{"compound": "BaSrScFeO6", "space_group": "F-43m", "system": "on the lattice of BaSrScTiO6", "method": "PBEsol+DMFT", "largest lasting magnetic moment of any d shell in the paramagnetic regime [μ_B]": 2.975, "maximum equal-time d-shell moment [μ_B]": 3.227}
{"compound": "HfTaS2Se2", "system": "2D slab, +4.8% biaxial strain in its plane", "method": "r2SCAN+SOC", "work function Φ [eV]": 5.04}
{"compound": "NaNCO", "space_group": "Pm", "method": "rev-vdW-DF2", "average Na-site bond length (2 nearest neighbors) [Å]": 2.397}
{"compound": "MnVCl4I2", "space_group": "C2/m", "method": "r2SCAN+rVV10", "calculated density [g/cm³]": 3.693, "average nearest-neighbor distance [Å]": 2.468, "lattice parameter a [Å]": 6.704, "b [Å]": 10.87, "c [Å]": 6.193, "cell angle beta (conventional cell) [°]": 92.39}
{"compound": "Zr2Ga3", "space_group": "Cmcm", "method": "vdW-DF3-opt1", "remark": "doubtful: it includes the strain energy of another functional's geometry", "heat of formation [eV/atom]": -0.58}
{"compound": "Fe2PdAlC", "space_group": "P4/mmm", "method": "DFT (LDA)", "remark": "doubtful", "isotropic shear modulus μ (Hill approximation) [GPa]": 77.58, "Hill Young's modulus E_H [GPa]": 208.6, "C11 [GPa]": 450.2, "C12 [GPa]": 188.0, "C13 [GPa]": 103.5, "C33 [GPa]": 351.6}
{"compound": "ordered GaSe0.625S0.375", "space_group": "P3m1", "system": "+1% biaxial strain in the (0001) plane", "method": "rev-vdW-DF2", "E_strain [meV/atom]": 1.428, "average in-plane stress (tensile positive) [GPa]": 1.103}
{"compound": "CH4N2S", "space_group": "Pmc21", "system": "at 4 GPa", "method": "HSE06+D3", "distance from nitrogen to the furthest atom in its first coordination sphere [Å]": 1.017, "dilatation ΔV/V [%]": -18.81}
{"compound": "TiAl2", "space_group": "I41/amd", "system": "-2.4% biaxial strain in the (100) plane", "method": "DFT-PBEsol", "density of states within about 0.4 eV of the Fermi energy [states/eV per atom]": 0.443, "E_strain [meV/atom]": 14.14, "average in-plane stress (tensile positive) [GPa]": -6.184}
{"compound": "BaHfSb2O8", "space_group": "C2/m", "system": "-1.5% biaxial strain in the (001) plane", "method": "DFT (r2SCAN)", "E_strain [meV/atom]": 2.816, "average in-plane stress (tensile positive) [GPa]": -1.555}
{"compound": "orthorhombic CaVO3", "method": "DFT (r2SCAN)", "Θ_D (elastic) [K]": 766.0, "expt.": "Debye temperature = 368 K"}
{"compound": "MoCo2IrSi5", "space_group": "Cm", "method": "DFT (LDA)", "computed bandgap energy [eV]": 0.00}
{"compound": "CrAl8", "space_group": "I4/mmm", "method": "hybrid DFT (HSE06)", "remark": "doubtful", "V/N [Å³ per atom]": 16.1}
{"compound": "YTaN2O", "space_group": "P4mm", "system": "at 5 GPa", "method": "DFT (LDA)", "computed lowest direct band-gap energy E_dir [eV]": 1.129, "expt.": "YTaN2O (alloy, Pnma) at ambient pressure: band gap = 2.1 eV (diffuse reflectance)"}
{"compound": "NaBaTiBiO6", "space_group": "F-43m", "method": "hybrid DFT (HSE06)", "V/N [Å³ per atom]": 13.1}
{"compound": "monoclinic Ba2BiTaO6", "system": "-0.75% uniaxial strain along [001]", "method": "hybrid DFT (HSE06)", "distance from tantalum to the furthest atom in its first coordination sphere [Å]": 1.995, "average lateral strain [%]": 0.259}